DFT results

* In2MgS4 (space group P63mc), -0.5% [1-100] uniaxial strain: r2SCAN+D3(BJ) length of lattice vector a 3.957 angstrom, c-axis lattice parameter 23.96 angstrom, theoretical density 3.894 g/cm^3, mean nearest-neighbor separation 2.471 angstrom, distance from magnesium to the closest atom in its first coordination shell 2.363 angstrom, distance from magnesium to the furthest atom in its first coordination sphere 2.605 angstrom; vs experiment: unstrained In2MgS4 (spinel, Fd-3m): density 4.132 g/cm³ (X-ray density)
* YbBO3 (space group R-3c): r²SCAN length of lattice vector a 4.903 angstrom, c-axis lattice parameter 16.10 angstrom, theoretical density 6.891 g/cm^3, mean nearest-neighbor separation 1.549 angstrom
* Cu9Ca2Sr (space group R-3m), under biaxial strain of -1% in the (0001) plane: r²SCAN length of lattice vector a 5.191 angstrom, c-axis lattice parameter 25.04 angstrom, theoretical density 6.306 g/cm^3, mean nearest-neighbor separation 2.641 angstrom, distance from calcium to the closest atom in its first coordination shell 3.014 angstrom, distance from calcium to the furthest atom in its first coordination sphere 3.571 angstrom
* GaCoU (space group P-62m), under biaxial strain of +0.8% in the (0001) plane: PBEsol length of lattice vector a 6.483 angstrom, c-axis lattice parameter 3.922 angstrom, theoretical density 12.79 g/cm^3, mean nearest-neighbor separation 2.588 angstrom, distance from uranium to the closest atom in its first coordination shell 2.754 angstrom, distance from uranium to the furthest atom in its first coordination sphere 3.350 angstrom; vs experiment: unstrained GaCoU (P-62m): a = 6.693 Å (295 K); unstrained GaCoU (P-62m): density 11.96 g/cm³ (300 K)
* RhCs3F6 (space group C2/m), +1% [010] uniaxial strain: r²SCAN length of lattice vector a 11.41 angstrom, lattice constant b 6.589 angstrom, c-axis lattice parameter 6.854 angstrom, theoretical density 4.785 g/cm^3, mean nearest-neighbor separation 2.288 angstrom, distance from rhodium to the closest atom in its first coordination shell 1.994 angstrom
* CuSiO3 (space group Pmma): r2SCAN+D3(BJ) (remark: not the ground state) length of lattice vector a 8.612 angstrom, lattice constant b 2.832 angstrom, c-axis lattice parameter 4.597 angstrom, theoretical density 4.136 g/cm^3, mean nearest-neighbor separation 1.685 angstrom, distance from silicon to the closest atom in its first coordination shell 1.616 angstrom; vs experiment: a = 8.774, b = 2.833, c = 4.636 Å (orthorhombic, CuGeO3 type, powder, standard setting, X-ray diffraction, on the paper's own axes)
* ordered Sn1.5Si2.5GeC3 (space group P3m1): r2SCAN+rVV10 length of lattice vector a 3.285 angstrom, c-axis lattice parameter 25.56 angstrom, theoretical density 4.962 g/cm^3, mean nearest-neighbor separation 2.012 angstrom, distance from silicon to the closest atom in its first coordination shell 1.861 angstrom
* ZrSc4O (space group C2/c), +3% [100] uniaxial strain: r²SCAN length of lattice vector a 14.76 angstrom, lattice constant b 5.656 angstrom, c-axis lattice parameter 6.048 angstrom, theoretical density 3.923 g/cm^3, mean nearest-neighbor separation 2.408 angstrom, distance from scandium to the closest atom in its first coordination shell 2.219 angstrom
* C7H9NO2S (space group P1): HSE06+D3 length of lattice vector a 5.115 angstrom, lattice constant b 8.152 angstrom, c-axis lattice parameter 9.714 angstrom, theoretical density 1.473 g/cm^3, mean nearest-neighbor separation 1.157 angstrom, distance from oxygen to the closest atom in its first coordination shell 1.427 angstrom; vs experiment: a = 5.156, b = 8.325, c = 9.858 Å (single crystal, 295 K, single-crystal X-ray diffraction, on the paper's own axes)
* ordered Sn0.5Ge0.5InP2 (space group Fmm2): r²SCAN length of lattice vector a 7.960 angstrom, lattice constant b 9.393 angstrom, c-axis lattice parameter 10.29 angstrom, theoretical density 4.704 g/cm^3, mean nearest-neighbor separation 2.435 angstrom
* PtTi2S6 (space group C2/m), at a pressure of 6 GPa: r2SCAN+D3(BJ) length of lattice vector a 14.44 angstrom, lattice constant b 3.391 angstrom, c-axis lattice parameter 6.670 angstrom, theoretical density 5.085 g/cm^3, mean nearest-neighbor separation 2.382 angstrom, mean distance between the sulfur site and the 3 closest atoms 2.388 angstrom
* Ga4Co2Sc (space group I4/mmm), at a pressure of 8 GPa: PBEsol length of lattice vector a 6.092 angstrom, c-axis lattice parameter 4.962 angstrom, theoretical density 7.967 g/cm^3, mean nearest-neighbor separation 2.476 angstrom, mean distance between the cobalt site and the 10 closest atoms 2.513 angstrom
* Li8AuCu (space group I41/a), under biaxial strain of -0.5% in the (001) plane: r²SCAN length of lattice vector a 8.757 angstrom, c-axis lattice parameter 8.297 angstrom, theoretical density 3.299 g/cm^3, mean nearest-neighbor separation 2.706 angstrom, distance from gold to the closest atom in its first coordination shell 2.749 angstrom, distance from gold to the furthest atom in its first coordination sphere 2.814 angstrom
* Ba2HfO4 (space group I4/mmm), +1% biaxial strain in the (110) plane: PBEsol length of lattice vector a 4.142 angstrom, c-axis lattice parameter 13.46 angstrom, theoretical density 7.437 g/cm^3, mean nearest-neighbor separation 2.245 angstrom, distance from oxygen to the closest atom in its first coordination shell 2.071 angstrom, distance from oxygen to the furthest atom in its first coordination sphere 2.100 angstrom
* InPd2Sr (space group P63/mmc): r²SCAN length of lattice vector a 4.626 angstrom, c-axis lattice parameter 10.30 angstrom, theoretical density 7.227 g/cm^3, mean nearest-neighbor separation 2.818 angstrom, d_min(Pd–any atom) 2.723 angstrom
* IBr3 (space group P-1): HSE06+D3 length of lattice vector a 5.818 angstrom, lattice constant b 6.413 angstrom, c-axis lattice parameter 8.886 angstrom, theoretical density 3.947 g/cm^3, mean nearest-neighbor separation 2.609 angstrom, distance from iodine to the closest atom in its first coordination shell 2.522 angstrom
* Cu2HgSnSe2S2 (space group Fmm2), -1.6% biaxial strain in the (001) plane: r²SCAN length of lattice vector a 7.959 angstrom, lattice constant b 7.969 angstrom, c-axis lattice parameter 11.46 angstrom, theoretical density 6.106 g/cm^3, mean nearest-neighbor separation 2.380 angstrom, distance from copper to the closest atom in its first coordination shell 2.285 angstrom
* FeLi4N2 (space group Immm): r²SCAN (remark: doubtful: this method may have relaxed the cell to another structure than the given one) length of lattice vector a 3.402 angstrom, lattice constant b 5.102 angstrom, c-axis lattice parameter 9.988 angstrom, theoretical density 2.139 g/cm^3, mean nearest-neighbor separation 1.924 angstrom
* Bi2AgSb (space group Pmmm): PBEsol (remark: doubtful) length of lattice vector a 4.246 angstrom, lattice constant b 4.365 angstrom
* C4H10 (space group P21/c), under biaxial strain of -3.6% in the (001) plane: HSE06+D3 (remark: doubtful: two programs disagree under rVV10) length of lattice vector a 5.426 angstrom, lattice constant b 4.933 angstrom, c-axis lattice parameter 7.918 angstrom; vs experiment: C4H10 (P21/c): a = 5.708, b = 5.174, c = 7.87 Å (65 K, neutron powder diffraction, on the paper's own axes)
* C29H23OP (space group Cc), at 2 GPa: rVV10 length of lattice vector a 15.28 angstrom, lattice constant b 9.145 angstrom, c-axis lattice parameter 14.64 angstrom, theoretical density 1.427 g/cm^3, mean nearest-neighbor separation 1.148 angstrom, distance from phosphorus to the closest atom in its first coordination shell 1.513 angstrom; vs experiment: C29H23OP (Cc): a = 15.88, b = 9.954, c = 15.133 Å (single crystal, 273 K, single-crystal X-ray diffraction, on the paper's own axes)
* VSnO4 (space group I41md), spins parallel: PBEsol length of lattice vector a 6.539 angstrom, c-axis lattice parameter 6.155 angstrom, theoretical density 5.896 g/cm^3, mean nearest-neighbor separation 1.939 angstrom
* S (space group I4/mmm), at a pressure of 2 GPa: r2SCAN+D3(BJ) length of lattice vector a 2.999 angstrom, c-axis lattice parameter 9.186 angstrom, theoretical density 2.577 g/cm^3, mean nearest-neighbor separation 1.875 angstrom, distance from sulfur to the closest atom in its first coordination shell 1.875 angstrom, distance from sulfur to the furthest atom in its first coordination sphere 1.875 angstrom; vs experiment: S (S8 molecular solid, Fddd) at ambient pressure: density 2.07 g/cm³ (298 K)
* NdS3 (space group Cmcm), at a pressure of 2 GPa: rev-vdW-DF2 length of lattice vector a 3.725 angstrom, lattice constant b 22.77 angstrom, c-axis lattice parameter 3.724 angstrom, theoretical density 5.055 g/cm^3, mean nearest-neighbor separation 2.697 angstrom, distance from neodymium to the closest atom in its first coordination shell 2.760 angstrom
* Cu2Ag2Co3 (space group Cm), at a pressure of 10 GPa: PBEsol length of lattice vector a 11.00 angstrom, lattice constant b 2.573 angstrom, c-axis lattice parameter 6.247 angstrom, theoretical density 10.37 g/cm^3, mean nearest-neighbor separation 2.454 angstrom, distance from copper to the closest atom in its first coordination shell 2.405 angstrom
* HoNaS2 (space group R-3m): PBEsol (remark: not the ground state) length of lattice vector a 3.927 angstrom, c-axis lattice parameter 19.64 angstrom, theoretical density 4.785 g/cm^3, mean nearest-neighbor separation 2.753 angstrom; vs experiment: a = 3.954, c = 19.837 Å (293 K, diffraction)
* AuCs2H5 (space group I4mm): HSE06 length of lattice vector a 6.316 angstrom, c-axis lattice parameter 9.470 angstrom, theoretical density 4.113 g/cm^3, mean nearest-neighbor separation 2.059 angstrom, distance from cesium to the closest atom in its first coordination shell 3.174 angstrom, distance from cesium to the furthest atom in its first coordination sphere 3.342 angstrom
* Ga2B5N6P (space group R3m), under biaxial strain of -1% in the (0001) plane: r²SCAN length of lattice vector a 2.822 angstrom, c-axis lattice parameter 49.52 angstrom, theoretical density 4.499 g/cm^3, mean nearest-neighbor separation 1.629 angstrom, distance from boron to the closest atom in its first coordination shell 1.506 angstrom, distance from boron to the furthest atom in its first coordination sphere 1.712 angstrom
* B2 SrS: HSE06 length of lattice vector a 3.645 angstrom, theoretical density 4.104 g/cm^3, mean nearest-neighbor separation 3.157 angstrom, distance from strontium to the closest atom in its first coordination shell 3.157 angstrom, distance from strontium to the furthest atom in its first coordination sphere 3.157 angstrom; vs experiment: SrS (Fm-3m): density 3.643 g/cm³
* ordered Cd0.4Hg0.4Zn0.2Se (space group I-4m2), -2% [001] uniaxial strain: HSE06 length of lattice vector a 4.316 angstrom, c-axis lattice parameter 29.93 angstrom, theoretical density 6.471 g/cm^3, mean nearest-neighbor separation 2.611 angstrom, distance from zinc to the closest atom in its first coordination shell 2.509 angstrom, distance from zinc to the furthest atom in its first coordination sphere 2.509 angstrom
* VCa2O4 (space group I-42d), spins antiparallel between neighbouring (001) planes: r²SCAN length of lattice vector a 7.767 angstrom, c-axis lattice parameter 6.954 angstrom, theoretical density 3.089 g/cm^3, mean nearest-neighbor separation 1.943 angstrom
* tetragonal SrSnO3 (space group I4/mcm), at 6 GPa: HSE06 length of lattice vector a 5.602 angstrom, c-axis lattice parameter 8.142 angstrom, theoretical density 6.611 g/cm^3, mean nearest-neighbor separation 2.135 angstrom, distance from strontium to the closest atom in its first coordination shell 2.560 angstrom, distance from strontium to the furthest atom in its first coordination sphere 2.801 angstrom; vs experiment: SrSnO3 (perovskite, Pnma) at ambient pressure: density 6.434 g/cm³ (from unit-cell volume)